At the SOGGA11 level, monoclinic calcium peroxide (space group #15) (ε_[010] = +2%, uniaxial) shows a one-third of the trace of the high-frequency dielectric tensor of 3.225 and a n_avg (long-wavelength limit, mean over directions) of 1.796. Measurements on unstrained CaO2 (tetragonal, I4/mmm) find a refractive index of 1.895 (at 589 nm).
At the PET-MAD-S 1.6 (machine-learned potential) level, monoclinic TaWRu₄Ag₂ (space group #12) shows a bulk modulus B0 of 239 GPa.
At the GGA-PBEsol level, Rb3MoO3F3 (space group R3) shows a static εr of 7.6.
At the PET-OMat-S (machine-learned potential) level, Be2Ge2P3Bi (space group C2) (remark: without LO-TO splitting) shows an ω_max(Γ) of 565 cm-1.
According to r²SCAN+rVV10, cubic CoPdSi (space group #216) (with the lattice vectors of IrPdSi) has a DOS near EF (about ±0.2 eV) of 0.550 states/eV per atom, an avg. Fermi velocity vF of 4.945 10⁵ m/s, a spin polarisation of the electronic states near the Fermi level of -57.85 % and a largest local magnetic moment (spin contribution) of 0.557 μB.
According to HISS, orthorhombic SrEuPt₂Ge₆ (space group #38) has a magnetization M of 0.70 Bohr magnetons per atom.
According to HSE, tetragonal Na₂MnSnS₄ (space group #82) (+1% (001) biaxial strain) has a cell volume per atom of 25.9 Å³ per atom.
At the WC level, Hf2Ru6B (space group Fm-3m) shows a DOS near EF (about ±0.2 eV) of 1.202 states/eV per atom.
At the DFT-LDA level, ZrRu6P4 (space group P-6m2) shows a DOS near EF (about ±0.4 eV) of 0.392 states/eV per atom.
According to r²SCAN, Nb2IrPd (space group P4/mmm) has a cell volume per atom of 16.0 Å³ per atom.
At the revPBE0 level, trigonal KScMnCl₆ (space group #149) shows a largest local magnetic moment (spin contribution) of 4.657 μB.
According to PET-OMAD-S (machine-learned potential), MgMo2O4 (space group Fd-3m) (at 12 GPa) has a cell volume per atom of 10.4 Å³ per atom.
At the PET-OMat-S (machine-learned potential) level, NbCu3 (space group I4/mmm) shows a cell volume per atom of 13.5 Å³ per atom.
At the AM05 level, Y6NiPdAg4 (space group C2/m) shows a DOS near EF (about ±0.4 eV) of 0.745 states/eV per atom.
At the GGA-PBEsol level, Cs2SrF4 (space group I4/mmm) (at 1 GPa) shows a calculated bandgap energy of 5.84 eV.
According to HSE12, Ga3Al2N4P (space group R3m) (-0.5% biaxial strain in the (10-10) plane) has a cell volume per atom of 12.3 Å³ per atom.
According to HSE, orthorhombic TaMoPt₄ (space group #47) has a cell volume per atom of 15.3 Å³ per atom.
According to MACE-MPA-0 (machine-learned potential), orthorhombic magnesium niobate (space group #38) has a cell volume per atom of 17.7 Å³ per atom. In the lab, MgNb2O6 (Pbcn) shows a volume of 11.31 Å³/atom (diffraction).
At the HSE level, monoclinic Si₂S₃O (space group #5) (+3% biaxial strain in (010), no Poisson relaxation) (remark: without LO-TO splitting) shows an ω_max(Γ) of 960 cm-1.
At the r²SCAN level, cubic Sr₂OsH₆ (space group #225) shows a cell volume per atom of 12.3 Å³ per atom.
At the DFT-LDA level, trigonal Ba₃CaFe₂Se₉ (space group #156) (remark: not the ground state; doubtful: it includes the strain energy of another functional's geometry) shows a formation energy of -1.02 eV/atom.
According to r²SCAN, trigonal Mg₂HgZn₃Te₆ (space group #156) (remark: doubtful) has a c-axis lattice thermal conductivity at 300 K of 1.376 W/(m·K).
At the TM level, monoclinic TlPS₂Se₂ (space group #5) (with the lattice vectors of InPS₂Se₂) shows a calculated bandgap energy of 0.95 eV.
At the r²SCAN level, Rb2SCl6 (space group Fm-3m) (on the lattice of Rb2SeCl6) (remark: without LO-TO splitting) shows an ω_max(Γ) of 340 cm-1.
At the HSE level, B2NP (space group P-4m2) (+2.4% biaxial strain in the (110) plane, other dimensions held) shows a calculated bandgap energy of 2.10 eV.
According to vdW-DF2, CsH2N (space group Cm) (+2% biaxial strain in the (100) plane) has a lowest Γ-point phonon frequency excluding acoustic modes (imaginary reported as negative) of -41.78 cm-1.
According to HISS, 1T-platinum(IV) sulfide (space group #164) (-1.5% (101̄0) biaxial strain) has a calculated minimum direct energy gap of 2.080 eV.
At the r²SCAN level, cubic ScZrRuFe (space group #216) (-2.25% (001) biaxial strain) shows a density ρ of 7.816 g cm⁻³, an avg. NN distance rNN of 2.725 angstrom, a distance from scandium to the closest atom in its first coordination shell of 2.725 angstrom, a maximum distance from Sc to its first-shell neighbors of 2.725 angstrom and a lattice strain perpendicular to the (001) planes of 1.387 %.
According to r²SCAN, rhombohedral MgCd₄S₂Se₃ (space group #160) has a cell volume per atom of 26.9 Å³ per atom.
According to DFT-LDA, tetragonal HfRu₂Si₂ (space group #139) has a formation energy of -0.73 eV/atom.
According to DFT-LDA, trigonal SrAg₂Se₂ (space group #164) has a calculated bandgap energy of 0.55 eV.
According to MS0, cubic HfZnCuAl (space group #216) has a formation energy of -0.26 eV/atom.